Simulation summary

1. ThZn4 (I4/mmm): HSE06 calculated electronic band gap 0.00 eV
2. CaGe2IrMn (I-4m2), (100) face, thickness t = 6.0 Å: r2SCAN specific surface energy 1.37 J/m^2
3. OPoTh (P4/nmm), freestanding sheet, thickness 1 layer: r2SCAN+D3(BJ) effective mass of electrons 0.29 m0
4. TiMo5PtAl (Pmm2): r2SCAN θD^el 424.4 K
5. GaMg4SiSn2Sr4 (Pm): PET-OMAD-S (machine-learned potential) shear modulus (VRH average) 23.53 GPa, aggregate Young's modulus Y (VRH) 57.71 GPa, maximum zone-centre phonon frequency ω_max of the modelled cell 250.7 cm-1, energy relative to the composition-weighted average of Sr2Mg2SiSn and Sr2Mg2GaSn in their P21/m forms 2.272 meV per atom, polycrystalline Poisson's ratio ν (Hill average) 0.226, longitudinal sound speed in the polycrystalline material 4.125 km/s
6. Si2Ta (P3112), Na-on-Si substitution, on 1 of 18 sublattice sites: r2SCAN+D3(BJ) substitution energy 3.13 eV
7. F6MoZn (C2/m), freestanding sheet, thickness 1 layer: r2SCAN+rVV10 maximum local spin moment 1.259 μB
8. Pb3S2Se (Immm), (100) face, thickness t = 4.2 Å: LAK CBM depth below vacuum 2.95 eV
9. Sc3Zr (P-6m2), (11-20) face, thickness t = 9.8 Å: r2SCAN+SOC density of electronic states g(E) within roughly 0.2 eV on either side of the Fermi level 1.630 states/eV per atom
10. Ba3O9W2 (R-3c), Rb-on-Ba substitution, on 1 of 6 sublattice sites: optB86b-vdW (remark: doubtful: it includes the strain energy of another functional's geometry) substitution energy 4.93 eV
11. AsRhSc (P31m): HSE06 density of electronic states g(E) within roughly 0.4 eV on either side of the Fermi level 0.446 states/eV per atom
12. Ga2GeLaPd (C2): r2SCAN V/N 19.6 Å3/atom
13. S5SeTe2Zn8 (P3m1), neutral S monovacancy (site 5 of 5), supercell size: 64 atoms, reference: pure elements: HSE06 formation energy E_f 3.94 eV
14. Hf5MnRh4 (P4/mmm), (101) face, thickness t = 9.4 Å: PBEsol+DMFT maximum dynamically screened moment of a d shell in the paramagnetic state 0.497 μB, largest instantaneous d-shell magnetic moment 1.958 μB, quasiparticle mass renormalization 1.115
15. GeS2 (P42/nmc), Fe-on-Ge substitution, on 1 of 8 sublattice sites: LDA (remark: doubtful: the moment doesn't fit the electron count, so bands are partly filled on this k-mesh) cell spin magnetic moment 3.039 μB, maximum local spin moment 2.601 μB
16. AgGaTe2 (P21/c), (100) face, thickness t = 7.6 Å: PBEsol specific surface energy 0.14 J/m^2
17. AuBaCoP (P4/nmm), (100) face, thickness t = 5.7 Å: r2SCAN (remark: doubtful: it includes the strain energy of another functional's geometry) specific surface energy 0.96 J/m^2
18. AgMg6Pt2 (P-3m1), (10-10) face, thickness t = 4.0 Å: r2SCAN (remark: doubtful) density of electronic states g(E) within roughly 0.2 eV on either side of the Fermi level 0.386 states/eV per atom
19. D022 NbPd3 (I4/mmm): LDA density of electronic states g(E) within roughly 0.4 eV on either side of the Fermi level 0.489 states/eV per atom
20. hcp Ru (P63/mmc), (10-11) face, thickness t = 4.1 Å: LDA work function φ 5.31 eV [experiment: Ru (hcp, P63/mmc): work function 4.71 eV (298 K)]
21. AlGaGe, slab cut parallel to the (110) plane, slab thickness of about 11 Å, indexed in the ordered cell, Al atoms nearest the surface replaced with In: PBEsol avg. NN distance rNN 2.670 Å, thickness between the outermost atoms 9.640 Å, minimum distance d_min from a substitution site to any atom in the rest of the slab 2.809 Å
22. rutile F2Mg (P42/mnm): GAM V/N 11.3 Å3/atom [experiment: volume 10.88 Å³/atom (diffraction)]
23. MoTe4V (P-3m1), neutral Te monovacancy (site 2 of 4), 36-atom host supercell: PBEsol+DMFT maximum dynamically screened moment of a d shell in the paramagnetic state 1.606 μB, largest instantaneous d-shell magnetic moment 2.416 μB
24. BLaS3 (P21/m), (100) face, thickness t = 10.0 Å: HSE06 calculated minimum vertical band gap 2.727 eV [experiment: bulk BLaS3 (Pna21): band gap 2.9 eV (powder, diffuse reflectance)]
25. Ca2IN (P63/mmc), neutral N monovacancy, 32-atom host supercell: HSE06 (remark: doubtful: the run may have ended in a false, metastable or unconverged electronic or spin state) calculated largest energy gap near the Fermi level 1.783 eV, calculated electronic gap between occupied and empty levels 0.000 eV, cell spin magnetic moment 0.500 μB, maximum local spin moment 0.019 μB
26. Ru3Ta5 (P4/mmm), (110) face, thickness t = 11.2 Å: PBEsol calculated electronic band gap 0.00 eV
27. Cd3Te4Zn (I-42m): r2SCAN shear modulus (VRH average) 16.64 GPa, aggregate Young's modulus Y (VRH) 44.21 GPa, c11 56.77 GPa, c12 36.15 GPa, c13 36.15 GPa, c33 56.42 GPa
28. Ni5Pt2Rh (I4/mmm): HSE06 magnetic moment 0.83 μB/atom
29. PtRhW (I4mm), (100) face, thickness t = 11.0 Å: r2SCAN avg. NN distance rNN 2.622 Å, height difference between the highest and lowest nuclei in the film 9.497 Å, separation of the closest pair of atoms 2.527 Å
30. Mo2Ru5 (R-3m): PET-OMat-S (machine-learned potential) bulk modulus 275 GPa
31. Pt2ScSi2 (P4/nmm), (100) face, thickness t = 11.6 Å: HSE06 (remark: doubtful: it includes the strain energy of another functional's geometry) specific surface energy 1.63 J/m^2
32. Br7Mn2Rb3 (I4/mmm), (100) face, thickness t = 7.9 Å: r2SCAN+rVV10 (remark: not the ground state) magnetic moment 0.83 μB/atom